DFT results

formula & space group & case & measured & functional & volume [Å³/atom] \\
\hline
Cd7S5Se2 & R3m & +1% uniaxial strain along [1-100] & - & GGA-PBEsol & 25.8 \\
As2 Ni2 Sr1 & P4/nmm & - & - & SevenNet-l3i5 (machine-learned potential) & 17.6 \\
Se5 Ta1 V1 & I4mm & - & - & PET-OMat-S (machine-learned potential) & 38.0 \\
Ag1 O3 Ta1 & R3̄c & - & Ag1 O3 Ta1 (R3c): volume 12.10 Å³/atom (diffraction) & SevenNet-l3i5 (machine-learned potential) & 12.5 \\
MnP-type NiSi & Pnma & -1% biaxial strain in the (010) plane & unstrained NiSi (Pnma): volume 12.10 Å³/atom (diffraction) & MACE-MPA-0 (machine-learned potential) & 12.0 \\
In2Ga3AlSb6 & P3m1 & +0.5% biaxial strain in the (0001) plane & - & r²SCAN & 31.3 \\
Ni9 Si2 Tm1 & I4₁/amd & - & - & GGA-PBE & 12.1 \\
body-centered cubic Au & - & - & Au (Fm-3m): volume 16.96 Å³/atom (diffraction) & GGA-PBEsol & 17.0 \\
Li3 Zn1 & Fm3̄m & - & - & GGA-PBEsol & 15.9 \\
MoV4N5 & R-3m & at 8 GPa & - & DFT-LDA & 8.5 \\
Al2 C3 Hf5 & R3̄m & uniaxial [112̄0] strain of -2.4% & - & GGA-PBE & 15.7 \\
C2 Mn1 O6 & P2₁/c & +1.2% (001) biaxial strain & unstrained C2 Mn1 O6 (C2/c): volume 14.68 Å³/atom (diffraction) & PBE+D3(BJ) & 14.2 \\